DFT results

Formula; Symmetry; Case; Theory; Remark; Result; lab value
WTi₂VO₈; Cmm2; neutral O vacancy (Vac_O) (site 1 of 4), 24-site supercell, all Δμ = 0 relative to the elemental phases; PBE; -; energy of formation 4.76 eV; -
TaNb₂C₃; Immm; Bi substitutional on Ta (Bi_Ta), biaxial ε∥ = +2% in (001) ({110} in cubic indices), 1/5 substitution; PBE; -; density of states N(E) averaged over approximately EF ± 0.4 eV 0.303 states/eV per atom; -
PbGeSSe; Pmn2₁; -; PBE; doubtful: it includes the strain energy of another functional's geometry; ΔEf -0.36 eV per atom; -
silver(I) oxide (Ag₂O); P4₂/nnm; Zn substitutional on Ag (Zn_Ag), biaxial ε∥ = -0.8% on (001), doping level 1/16; PBE; doubtful: it relaxed to a cell whose proportions differ from the given one's by over 8%; calculated gap between the highest occupied and lowest unoccupied levels 0.000 eV; -
FePtPd₂Ni₄; P4mm; neutral Pd vacancy (V_Pd), supercell of 32 atoms; r2SCAN; -; "density of states N(E) averaged over approximately EF ± 0.4 eV 0.927 states/eV per atom; spin polarisation of the electronic states near the Fermi level -64.31 %; net μ_spin per cell 28.55 μ_B; largest on-site spin moment 3.285 μ_B"; -
HfGeO4; I-4m2; (100) surface, 7.7 Å film; LDA; -; electron affinity χ 4.52 eV; -
SnHfGe₂O₈; P2; -; SevenNet-l3i5 (machine-learned potential); -; cell volume per atom 11.0 Å3/atom; -
yttrium sesquichloride (Y₂Cl₃); C2/m; (010) surface, 5.8 Å slab; PBE; -; electron affinity χ 2.93 eV; -
WMo₂; C2/m; (010) surface, 8.9 Å slab; SevenNet-l3i5 (machine-learned potential); -; surface energy σ 2.83 J m⁻²; -
Sr2NiMoO6; I4/m; -; PBEsol; -; largest on-site spin moment 1.543 μ_B; ordered moment 1.88 μB (for Ni, 20 K, neutron powder diffraction)
LiAg; P3m1; neutral Li vacancy (V_Li) (site 1 of 2), supercell of 36 atoms; PBE; -; "mean outward displacement of first-shell atoms from the defect site -0.025 Å; maximum host-atom displacement 0.062 Å"; -
Fe4Ni; -; (100) film, about 12 Å thick ({211} on the underlying cubic axes); r2SCAN; -; net magnetic moment μ 2.40 μB/atom; -
SiGe; R3m; neutral Ge vacancy (V_Ge) (next to 1 Ge and 3 Si), +2.4% biaxial strain in the (0001) plane (cubic {111}), 32-atom supercell; LDA; -; calculated gap between the highest occupied and lowest unoccupied levels 0.000 eV; -
CoNiCu; P3m1; -; MACE-MPA-0 (machine-learned potential); -; bulk modulus B 172 GPa; -
CuPt-ordered GaAlAs₂; -; Si substitutional on Al (Si_Al), 1/7 substitution; PBE+D3(BJ); doubtful: it includes the strain energy of another functional's geometry; energy of substitution 1.74 eV; -
SbAsO4; -; Cl substituting for O (site 3 of 3) in a sheet, 1 in 16; r2SCAN; -; "a-axis length 5.367 Å; lattice parameter b 6.923 Å; thickness between the outermost atoms 3.292 Å; average distance from the dopant atom to the nearest neighboring atom 2.456 Å; change in the in-plane area per atom 9.610 %"; -
Zr3N2; R-3c; (0001) surface, 5.2 Å film; PBE; -; "mean nearest-neighbour (NN) spacing 2.108 Å; z_max − z_min of the slab's atomic positions 4.307 Å; shortest interatomic distance 2.066 Å"; -
LiIrGa₂; I4/mmm; neutral Li vacancy (V_Li), +1.5% biaxial strain in the (001) plane, 32-atom supercell; PBEsol; -; density of states N(E) averaged over approximately EF ± 0.4 eV 0.400 states/eV per atom; -
rock-salt scandium phosphide; Fm3̄m; (001) surface, 10.6 Å slab; PBE; -; surface energy σ 0.75 J m⁻²; -
In₃NPAs; P3m1; (112̄0) surface, 8.1 Å slab; PBE; -; surface energy σ 0.33 J m⁻²; -
AuCuI₂; P3m1; (112̄0) surface, 4.4 Å slab; PBE; -; surface energy σ 0.01 J m⁻²; -
copper (Cu); -; thin film exposing the (0001) face, thickness of about 8 Å, with substitution of the outermost Cu by Ru; PBE; -; density of states N(E) averaged over approximately EF ± 0.2 eV 1.394 states/eV per atom; -
In₃Al₂As₅; Imm2; (100) surface, 8.4 Å slab; PBE+D3; -; calculated E_gap 1.25 eV; -
CsCl; Pm-3m; -; PBE+D4; -; cell volume per atom 35.7 Å3/atom; volume 34.84 Å³/atom (diffraction)